Simulation summary

CdPbSSe [P3m1]
functional: MACE-MPA-0 (machine-learned potential)
remark: without LO-TO splitting
highest-frequency Γ mode without LO–TO splitting: 266 cm^-1

BN [Fmm2]
functional: rev-vdW-DF2
remark: without LO-TO splitting
highest-frequency Γ mode without LO–TO splitting: 1342 cm^-1
expt.: BN (hexagonal, AA' stacking, P63/mmc): highest zone-centre phonon 1367 cm⁻¹ (infrared spectroscopy)

L12 Cu3Ag [Pm-3m], (001) biaxial strain, ε = -1%
functional: PBEsol
remark: without LO-TO splitting
highest-frequency Γ mode without LO–TO splitting: 238 cm^-1

SnSiC2 [P3m1]
functional: LDA
remark: without LO-TO splitting
highest-frequency Γ mode without LO–TO splitting: 800 cm^-1

LiGa [Fd-3m]
functional: PBEsol
remark: without LO-TO splitting
highest-frequency Γ mode without LO–TO splitting: 366 cm^-1

ZrS2 [Pca21], [100] axis strained uniaxially by +0.75%
functional: PBEsol
remark: without LO-TO splitting
highest-frequency Γ mode without LO–TO splitting: 374 cm^-1
expt.: unstrained ZrS2 (P-3m1): highest zone-centre phonon 335 cm⁻¹ (Raman at room temperature)

Pb2SSe [P2/m]
functional: PBEsol
remark: without LO-TO splitting
highest-frequency Γ mode without LO–TO splitting: 208 cm^-1

zinc-blende GeC [F-43m], +3.6% uniaxial strain along [111]
functional: GFN1-xTB (tight binding)
remark: without LO-TO splitting
highest-frequency Γ mode without LO–TO splitting: 595 cm^-1

wurtzite MgTe, [0001] axis strained uniaxially by +1.6%
functional: PBE
remark: without LO-TO splitting
highest-frequency Γ mode without LO–TO splitting: 253 cm^-1

HfSiC2 [P63mc]
functional: r²SCAN
remark: without LO-TO splitting
highest-frequency Γ mode without LO–TO splitting: 857 cm^-1

Fe3CoPtNi [P4mm]
functional: SevenNet-l3i5 (machine-learned potential)
remark: without LO-TO splitting
highest-frequency Γ mode without LO–TO splitting: 310 cm^-1

CsBr [Fm-3m], lattice parameters set to CsCl values
functional: PBE+D3(BJ)
remark: without LO-TO splitting
highest-frequency Γ mode without LO–TO splitting: 96 cm^-1
expt.: unstrained CsBr (Pm-3m): highest zone-centre phonon 76.39 cm⁻¹ (measured phonon dispersion)

BaHCl [P63/mmc]
functional: PBEsol
remark: without LO-TO splitting
highest-frequency Γ mode without LO–TO splitting: 911 cm^-1

GeSi2 [P3m1], -3% strain along [0001], no Poisson relaxation
functional: Tersoff (force field)
remark: without LO-TO splitting
highest-frequency Γ mode without LO–TO splitting: 537 cm^-1

hcp Ag [P63/mmc]
functional: PBEsol
remark: without LO-TO splitting
highest-frequency Γ mode without LO–TO splitting: 178 cm^-1

Sc2Cl3Br3 [R3]
functional: PBE+D3(BJ)
remark: without LO-TO splitting
highest-frequency Γ mode without LO–TO splitting: 325 cm^-1